DFT results

## MgBi2O6 (space group P42/mnm), +1% biaxial strain in the (001) plane
DFT-r2SCAN results
elastic strain energy: 1.489 meV per atom
average of the two in-plane principal stresses (tension taken as positive): 2.146 GPa

## TiAuAg (space group I4mm)
DFT-HSE06 results
magnetization M: 0.27 μB per atom

## Ag4InGa5 (space group Cm, no. 8)
SOGGA results
calculated band-gap energy: 0.00 eV

## BaSiAs2O8 (space group C2/m, no. 12)
SevenNet-0 (machine-learned potential) results
compression modulus: 66 GPa

## delafossite AgInO2, shear strain of +2.4% between the [11-20] and [0001] directions
BLYP+D3 results
remark: doubtful
harmonic mean of the directional hole effective masses: 1.260 m₀

## YAlGaN3 (space group Imm2, no. 44)
PET-OMat-S (machine-learned potential) results
lowest zone-center optical phonon frequency (negative if imaginary): -227.9 cm-1

## InAl4N2P3 (space group I-4m2, no. 119)
MACE-MPA-0 (machine-learned potential) results
compression modulus: 108 GPa

## C6H14N4O6 (space group P2_1/c, no. 14), (100) biaxial strain, ε = +1.5%
SG4 results
calculated smallest direct gap: 3.151 eV

## K5AgO2Se (space group P4/mmm, no. 123)
DFT-r2SCAN results
remark: doubtful
electron effective mass: 1.15 m₀

## W3GaC2 (space group P6_3/mmc, no. 194), (0001) biaxial strain, ε = -0.8%
DFT-r2SCAN results
a-axis lattice constant: 3.041 angstrom
unit-cell parameter c: 18.42 angstrom
density ρ: 14.53 g cm⁻³
mean nearest-neighbour distance: 2.229 angstrom
min. Ga–1NN distance: 2.772 angstrom
largest Ga–ligand distance in the first coordination shell: 3.041 angstrom

## CaV2O6 (space group C2/m, no. 12)
DFT-PBEsol results
remark: without LO-TO splitting
highest phonon wavenumber at q = 0 (without LO–TO splitting): 910 cm-1
lab value: highest zone-centre phonon 958 cm⁻¹ (powder, Raman spectroscopy)

## NbPt2S3Se3 (space group Cm, no. 8)
rev-vdW-DF2 results
atomic volume: 20.0 Å3/atom